DFT results

At the HSE level, GaAl4As4Sb (Imm2, no. 44) (biaxial ε_∥ = +1.5%, (001) plane) shows a theoretical minimum direct band gap of 1.612 eV, a strain energy of 3.667 meV per atom and a mean in-plane stress σ_∥ (positive = tensile) of 1.790 GPa.
At the r²SCAN level, HfZr3SiO10 (R3m, no. 160) shows a theoretical minimum direct band gap of 3.028 eV.
According to GGA-PBEsol, FeGa3 (P4_2/mnm, no. 136) (uniaxially strained by -0.75% along [100]) has a theoretical minimum direct band gap of 0.599 eV.
At the r²SCAN level, Sr3Ge2O7 (I4/mmm) (-1.5% uniaxial strain along [110]) shows a theoretical minimum direct band gap of 2.862 eV.
According to PBE0-1/3, orthorhombic GeS (Pnma) (+1.8% shear strain between [010] and [001]) has a theoretical minimum direct band gap of 3.002 eV and a median photon energy of the optical transitions of 6.324 eV. In experiments on unstrained GeS (Pnma), the smallest direct gap is 1.6 eV (single crystal, room-temperature absorption).
According to DFT-LDA, C6H4ClNO (P2_1, no. 4) (at 1 GPa) has a theoretical minimum direct band gap of 0.749 eV.
According to DD-r²SCANH, C22H12N2O2S (P-1) (at 1.5 GPa) has a theoretical minimum direct band gap of 2.132 eV.
At the rVV10 level, Li2Ge2S3 (C2/m, no. 12) shows a theoretical minimum direct band gap of 1.077 eV.
According to GGA-PBEsol, SnSi7 (P-4m2, no. 115) has a theoretical minimum direct band gap of 0.252 eV.
According to TASK, Mg4Pb4Te3SSe4 (P1) has a theoretical minimum direct band gap of 1.653 eV.
At the HSE06+D3 level, C4H5IN2O (P-1) (-1.5% biaxial strain in the (010) plane) shows a theoretical minimum direct band gap of 4.979 eV, a strain energy of 0.693 meV per atom and a mean in-plane stress σ_∥ (positive = tensile) of -0.379 GPa.
According to HSE06+D3(BJ), C6N6Se3 (P21/m) has a theoretical minimum direct band gap of 1.127 eV and a directionally averaged hole effective mass (harmonic mean) of 0.724 m₀.
At the MGGAC level, Mg2SiO4 (P-3m1) (-2.25% uniaxial strain along [1-100]) shows a theoretical minimum direct band gap of 6.170 eV. Measurements on unstrained Mg2SiO4 (forsterite, Pnma) find a band gap of 8.7 eV (300 K, normal-incidence specular reflectance).
According to HSE06+D3(BJ), Ta4SeS11 (Pm) (-2% biaxial strain in the (010) plane) has a theoretical minimum direct band gap of 0.787 eV.
At the rev-vdW-DF2 level, CdI2-type HfSe2 (+3% [0001] uniaxial strain, lateral dimensions fixed) shows a theoretical minimum direct band gap of 1.393 eV. When unstrained HfSe2 (1T, P-3m1) is measured, the smallest direct gap is 2.02 eV (reflectivity).
At the GGA-PBEsol level, delafossite LaCuO2 (R-3m) (-0.8% biaxial strain in the (10-10) plane) shows a theoretical minimum direct band gap of 2.345 eV.